Simulation summary

Au$_2$Tm (I4/mmm) by PBE+D3 → formation energy -0.9 eV per atom
cubic NaClO$_3$ by PBE0 → static k value 5; vs experimental value: static permittivity 5.28
W$_2$BiSmO$_9$ (Pnma) by MS2 → a 32.470 Å, cell length b 5.661 Å, unit cell dimension c 3.977 Å; vs experimental value: a = 32.38, b = 5.664, c = 3.996 Å (293 K, diffraction, on the paper's own axes)
CrBr$_3$ (R$\bar{3}$) by r2SCAN+D4 → a 6.345 Å, unit cell dimension c 18.526 Å; vs experimental value: a = 6.26 Å (hR8)
Bi$_2$SrO$_6$ (P$\bar{3}$1m) by HSEsol → formation energy -1.4 eV per atom
HgIn2Te4 (I-42m) by RPBE → C$_{33}$ 24.6 GPa, C$_{44}$ 12.7 GPa, C$_{66}$ 18.8 GPa; vs experimental value: C33 44.7 GPa (defect stannite, single crystal, ultrasonic pulse superposition), C44 21.4 GPa (defect stannite, single crystal, 77 K or room temperature, ultrasonic pulse superposition), C66 24.1 GPa (defect stannite, single crystal, ultrasonic pulse superposition)
Tl$_2$Te$_3$ (Cc) by GGA-PBEsol → mean atomic volume 33 A^3/atom; vs experimental value: volume 32.91 Å³/atom (diffraction)
Mg$_7$Si$_4$O$_{16}$H$_2$ (C2) by r2SCANh → mean atomic volume 9 A^3/atom; vs experimental value: Mg7Si4O16H2 (Pmma): volume 9.28 Å³/atom (diffraction)
C15 Zn$_2$Hf by optB88-vdW → net magnetization 0.2 Bohr magnetons per atom
spinel Sn$_3$N$_4$ by HSE → formation energy 0.2 eV per atom
zincblende GaAs by PBE0 → NAC-corrected ω$_{max}$ at Γ 293 cm-1, long-wavelength LO phonon frequency ω$_{LO}$ 293 cm-1; vs experimental value: zone-centre LO phonon 8.8 THz (single crystal, 298 K, time-domain terahertz emission)
Pb$_2$Nb$_2$O$_{15}$Se$_4$ (C2/c), structure from r2SCAN relaxation by HSE → computed minimum vertical gap between the valence and conduction bands 3.88 eV
Ni2NbSn (Fm-3m) by LDA → formation energy -0.2 eV per atom
monoclinic NdPO$_4$ by PBE0 → modulus of elasticity in shear (isotropic) 60.4 GPa, polycrystalline elastic modulus E 156 GPa, isotropic Poisson's ratio 0.287, C$_{11}$ 261 GPa, C$_{12}$ 72.7 GPa, C$_{13}$ 77.8 GPa; vs experimental value: shear modulus 61 GPa (monazite), Young's modulus 157 GPa (monazite)
Sr2CaWO6 (P21/c) by RPBE → mean atomic volume 15 A^3/atom; vs experimental value: volume 13.84 Å³/atom (293 K, diffraction)
iridarsenite (IrAs$_2$) by r2SCAN0 → mean atomic volume 17 A^3/atom; vs experimental value: volume 17.34 Å³/atom (diffraction)